DFT results

1. SnMnLa2O6 [No. 12], uniaxially strained by +1% along [100]: DFT (PBEsol) largest spin moment on one atom 3.963 μB, energy relative to the unstrained cell 0.540 meV/atom, uniaxial stress, positive in tension 1.358 GPa
2. PtSnS4 [No. 156]: PBE+D3(BJ) bulk modulus 44 GPa
3. LaSb3O8 [No. 8]: TPSS (remark: doubtful: it includes the strain energy of another functional's geometry) formation energy -1.87 eV/atom
4. Ti2P2As3Cl3 [No. 8]: PBE+D3(BJ) density of states within about 0.2 eV of the Fermi level 0.548 states/eV per atom
5. rocksalt titanium nitride: BLYP formation energy -1.68 eV/atom [experimental value: formation enthalpy -338 kJ/mol (cubic, 298 K)]
6. TlFeF4 [C2/c]: PBE+U largest spin moment on one atom 4.410 μB
7. Zn5CdSTe5 [No. 156]: Stillinger-Weber (force field) shear modulus (Hill average) 22.45 GPa, Young's modulus (Hill average) 59.55 GPa, elastic constant C11 87.17 GPa, elastic constant C12 44.23 GPa, elastic constant C13 39.64 GPa, elastic constant C33 93.85 GPa
8. Ga7P4Sb3 [No. 8]: DFT-LDA (remark: doubtful: it includes the strain energy of another functional's geometry) formation energy -0.24 eV/atom
9. cubic SrTiO3 [Pm-3m], +2% uniaxial strain along [110], other dimensions held: DFT (PBEsol) lowest optical phonon at the zone centre (negative if imaginary) -149.6 cm⁻¹
10. face-centered cubic gold: revPBE bulk modulus 125 GPa [experimental value: bulk modulus 165 GPa]
11. c-sodium tetraselenophosphate: PET-OMAD-S (machine-learned potential) lowest optical phonon at the zone centre (negative if imaginary) 59.02 cm⁻¹
12. galena (lead sulfide) [No. 225], uniaxially strained by +1.5% along [110]: PW91 volume 27.1 Å³/atom [experimental value: unstrained PbS (Fm-3m): volume 26.15 Å³/atom (diffraction)]
13. Mn2Nb [No. 194]: PW91 density of states within about 0.4 eV of the Fermi level 1.508 states/eV per atom, largest spin moment on one atom 0.001 μB
14. Fe2NF [No. 160]: DFT (PBEsol) density 5.587 g/cm³, mean distance to the nearest neighbour 1.851 Å, lattice constant a 2.964 Å, lattice constant c 16.95 Å, mean distance from the Fe site to its first shell of neighbours 1.772 Å
15. anti-Ruddlesden–Popper Ca4As2O [No. 139], uniaxially strained by +2% along [001]: TPSS calculated band gap 1.30 eV
16. V2NiS4 [No. 12], +3.38% [100]/[010] shear strain: optB88-vdW calculated band gap 0.00 eV